DFT results

MoFe2B4 in No. 71; DFT-r2SCAN; volume: 8.4 Å³/atom; vs lab value: volume = 8.47 Å³/atom (diffraction)
LiYbO2 in No. 141; DFT-r2SCAN (remark: the magnetic order is undecided); net moment: 0.25 μB/atom
LiY4MgCo4 in No. 127; DFT-r2SCAN; energy of formation: 0.00 eV/atom
BeMnF4 in No. 141; r²SCAN+U; mean linear thermal expansion at 300 K in the full quasi-harmonic approximation by r2SCAN+U: 10.5 10⁻⁶/K; share of the other modes' expansion at 300 K that stiffening modes cancel, by r2SCAN+U: 9 %
Yb2Be2NiSi2O10 in No. 14; r²SCAN+U (remark: the magnetic order is undecided); net moment: 0.00 μB/atom
Zn2FeO3 in No. 119; r²SCAN+U; volume: 12.0 Å³/atom
Mn3Fe3O8 in R-3m, transition: Curie; r²SCAN linear response; Curie-Weiss temperature by linear response: -1280 K; magnon bandwidth by linear response: 202 meV; spin-wave stiffness by linear response: 763 meV Å²
Th(SO4)(SeO4) in I-4m2; DFT-r2SCAN; bulk modulus: 90 GPa